DFT results

Formula	Space group	System	Functional	Remark	Result	lab value
Cd2MgS2Se (11-20)	P3m1	film thickness 4.2 Å	HSE06@PBE	-	ionisation energy 6.83 eV	-
GaSe	-	neutral Se vacancy in a sheet, 36-atom cell	PBEsol+D3	-	CBM depth below vacuum 4.51 eV	-
dhcp cobalt (10-10)	-	film thickness 6.5 Å	r2SCAN	-	computed Eg 0.00 eV	bulk Co (phase not stated): band gap 0 eV (a metal, no gap)
rock-salt tantalum carbide	Fm-3m	-	PBE	-	lattice parameter along the a axis 4.477 Å	a = 4.454 Å (NaCl type, powder, 300 K, X-ray diffraction)
Y2ScAl3N6	C2/m	-	r2SCAN+rVV10	-	volume 10.9 Å3/atom	-
VNb3O8	Immm	-	PBEsol	-	net magnetic moment μ 0.24 μB/atom	-
WMoS3Se	P3m1	neutral W-on-S antisite (site 2 of 3), 24-atom cell	PBE0	-	computed largest eigenvalue gap in the neighborhood of the Fermi level 0.799 eV; computed electronic gap between occupied and empty levels 0.000 eV	-
SiO2	I-4	-	PBE	-	volume 16.5 Å3/atom	SiO2 (P3221): volume 12.56 Å³/atom (diffraction)
Pt2SnSSe5	Cm	-	PBE+D3(BJ)	-	average layer spacing d_avg 5.190 Å	-
AlGaS3	Cc	-	PBEsol	-	G_Hill 24.24 GPa; VRH Young's modulus 58.95 GPa; νH 0.216; polycrystalline longitudinal sound velocity 4.712 km s⁻¹; transverse acoustic velocity vT in polycrystalline form 2.837 km s⁻¹	-
GaAl3As4	Amm2	Sn substituting for Ga, 1 in 8	AM05	-	computed largest eigenvalue gap in the neighborhood of the Fermi level 0.913 eV; computed electronic gap between occupied and empty levels 0.000 eV	undoped Ga0.25Al0.75As (alloy, F-43m): band gap 2.0 eV (300 K, indirect, Schottky barrier photoresponse)
Ca2SnO4	Pbam	(010) surface, 14.5 Å film	PBEsol	-	mean NN distance 2.132 Å; z_max − z_min of the slab's atomic positions 13.26 Å; shortest interatomic distance 2.021 Å	-
β-Si3N4	P63/m	C substituting for N (site 1 of 2), 1 in 16	PBE+D3(BJ)	-	computed largest eigenvalue gap in the neighborhood of the Fermi level 3.039 eV; computed electronic gap between occupied and empty levels 0.535 eV	undoped Si3N4 (amorphous): band gap 5.0 eV (298 K)
NiPtCo2	Pmmm	-	rev-vdW-DF2	-	formation enthalpy -0.03 eV/atom	-
Si4Ge3Sn	P3m1	-	LDA	-	density of states within about 0.4 eV of the Fermi energy 0.096 states/eV per atom	-
Ge3Si3N8	P-6	indium dopant on a germanium site, on 1 of 6 sublattice sites	r2SCAN+rVV10	doubtful: the moment doesn't fit the electron count, so bands are partly filled on this k-mesh	net spin magnetic moment per cell 0.833 Bohr magnetons; max. atomic spin moment ms 0.260 Bohr magnetons	-